DFT results

Within HSE06, Li at the Zn position (Li(Zn)) in anti-bixbyite Zn3N2 (1/24 substitution) is found to have a calculated largest eigenvalue gap in the neighborhood of the Fermi level of 0.952 eV and a calculated E_gap (HOMO-LUMO) of 0.000 eV. Experiment gives Zn3N2 (cubic anti-bixbyite, Ia-3) a band gap of 1.2 eV (film, optical transmittance and reflectance).